Computed values

Ti3W(PO4)6 (R3)
functional: r2SCAN
ab-plane hole mass: 20 m_e
c-axis hole effective mass: 12 m_e

Hg₂PdF₆ (P4₂/mnm)
functional: r2SCAN
minimum palladium–fluorine bond distance d_min: 2.16 Å
minimum mercury–fluorine bond distance d_min: 2.27 Å

La6Ag2Zn (P-3m1)
functional: r2SCAN
average volume per atom: 30.5 Å^3/atom

BaNiIrAs2 (I-4m2)
functional: r2SCAN
average volume per atom: 20.8 Å^3/atom

Rh₈SnGe₂ (Immm)
functional: r2SCAN
average volume per atom: 14.7 Å^3/atom

CsCl-type RhZn
functional: r2SCAN
L*: 73
CIELAB a*: -2
CIELAB b*: -5
CIELAB chroma C*: 6

C9H5ClINO (P21/c)
functional: r2SCAN+rVV10
minimum carbon–hydrogen bond distance d_min: 1.08 Å
minimum carbon–nitrogen bond distance d_min: 1.31 Å
minimum carbon–oxygen bond distance d_min: 1.35 Å
shortest C–C distance: 1.37 Å
minimum carbon–chlorine bond distance d_min: 1.70 Å
minimum carbon–iodine bond distance d_min: 2.06 Å

AlNSeBr₃ (P2₁/c)
functional: r2SCAN+rVV10
⟨q_Bader⟩(Al): 2.40 e
⟨q_Bader⟩(N): -1.36 e
⟨q_Bader⟩(Se): 1.19 e
⟨q_Bader⟩(Br): -0.74 e

Ac(HF)(BF₄)₂F (P2₁/m)
functional: r2SCAN
main component Vzz of the EFG tensor at Ac: 22.9 ×10²¹ V/m²
asymmetry parameter of the electric field gradient at Ac: 0.00
main component Vzz of the EFG tensor at H: 3.17 ×10²¹ V/m²
asymmetry parameter of the electric field gradient at H: 0.02
H quadrupolar coupling constant CQ (absolute value): 0.219 MHz
H NQR frequency ν_NQR (highest line): 0.166 MHz

Fe6AlGe (P4/mmm)
functional: r2SCAN
σ_abs/V for a small spherical nanoparticle in water at λ = 400–700 nm: 16 μm²/μm³
σ_abs/V for a small spherical nanoparticle in water at λ = 700–1350 nm: 6.4 μm²/μm³

Y₂MgIr₃Ge₄ (P4̄m2)
functional: r2SCAN
ΔHf: -0.74 eV atom⁻¹

C10H7ClN2O2 (P21)
functional: r2SCAN+rVV10
conduction-band effective mass: 3.50 m_e

Pd₂ZnAl₆ (C2/m)
functional: r2SCAN
average volume per atom: 15.0 Å^3/atom

Sc₂O (I4₁/amd)
functional: r2SCAN
compression modulus: 121 GPa

Ca₃PdZn₈ (R3̄m)
functional: r2SCAN
shortest Zn–Zn distance: 2.62 Å
minimum palladium–zinc bond distance d_min: 2.70 Å
minimum calcium–zinc bond distance d_min: 3.11 Å

Nb3WFe8 (P3m1)
functional: r2SCAN
Drude plasma energy ħΩ_p: 2.51 eV
root mean square (RMS) electron velocity on the Fermi surface: 2.04 ×10⁵ m/s
ρ0λ product: 17.6 ×10⁻¹⁶ Ω m²
lowest plasma frequency ωp: 2.17 eV
maximum Drude plasma frequency: 2.67 eV
best-axis ρλ: 15.7 ×10⁻¹⁶ Ω m²

Na₂V₃SeS₆ (Amm2)
functional: r2SCAN
conduction-band effective mass along a: 0.26 m_e
electron m* (∥ b): 2.0 m_e
electron effective mass along the c axis: 2.5 m_e

K2Na3InO4 (Pnnm)
functional: HSE06
theoretical electronic band gap: 3.51 eV

CaGa₂Ge₂ (P3̄m1)
functional: r2SCAN
elastic shear modulus: 14.4 GPa
E-modulus: 39.9 GPa
Poisson ratio: 0.38
crystallographic density Dx: 4.98 g/cc
bulk modulus B: 56.9 GPa
universal anisotropy: 11

Tl₄SrZn₃F₁₂ (Im3̄m)
functional: r2SCAN shifted to the HSE06 gap
photon energy at which the direct absorption coefficient reaches 10 μm⁻¹: 5.59 eV
α at 589 nm (direct transitions only): 0.00 per μm
ideal solar cell efficiency for a 0.5 μm thick absorber with direct absorption only: 0.0 %

BaAg₂SeS (I4cm)
functional: r2SCAN+rVV10
mean Bader atomic volume of silver: 22.4 Å³
mean Bader atomic volume of barium: 27.2 Å³
mean Bader atomic volume of selenium: 36.3 Å³
mean Bader atomic volume of sulfur: 26.1 Å³

C₆H₁₄ClGdN₁₀O₇ (P1̄)
functional: r2SCAN+rVV10
saturation magnetization: 0.21 T

CuInHfS₃ (P2₁/m)
functional: r2SCAN
energy separation between the two highest valence bands: 0.15 eV

lead selenide (P6₃/mmc)
functional: r2SCAN+rVV10
average volume per atom: 29.0 Å^3/atom
experiment: PbSe (Fm-3m): volume 28.71 Å³/atom (diffraction)

NiIr3 (Pmmm)
functional: r2SCAN
max. atomic-sphere spin moment ms: 0.42 μ_B

C₃H₅CdNO₂S (P2₁2₁2₁)
functional: r2SCAN+rVV10
n-type DOS effective mass: 1.6 m_e
conduction-band effective DOS at 300 K: 5e+19 per cm³
energy separation to the next conduction band: 0.22 eV
mh*: 1.3 m_e
hole DOS effective mass: 2.4 m_e
300 K effective density of valence-band states NV: 9.6e+19 per cm³

CaHfZn (P4/nmm)
functional: r2SCAN
ε2 at 3 eV excluding the intraband (Drude) term: 6.4
ε2 at 5 eV excluding the intraband (Drude) term: 4.9

ordered Hf₀.₂₅Zr₀.₇₅Zn₂ (P3m1)
functional: r2SCAN
Fermi-level density of states g(EF) in the presence of SOC: 0.41 per eV per atom
cohesive energy with SOC: 3.22 eV atom⁻¹

Nb₅VRh₂ (P4̄m2)
functional: r2SCAN with spin–orbit coupling
orbital contribution to the V magnetic moment with spins oriented along the c axis: -0.013 μ_B
mL(V) with spins along the a direction: -0.021 μ_B

Mg₃₀FeNbO₃₂ (P4/mmm)
functional: r2SCAN+U
average volume per atom: 9.4 Å^3/atom

Hf4WZn3 (P4/mmm)
functional: r2SCAN
interband ε2 averaged over 800–2500 nm: 31

SrCuRuO6 (C2)
functional: r2SCAN
B/G ratio: 2.78
compressional wave velocity: 5.14 km/s
transverse wave speed cT: 2.53 km/s
average elastic wave velocity vm: 2.84 km/s
Debye temp.: 357 K
κph,min: 1.0 W/m-K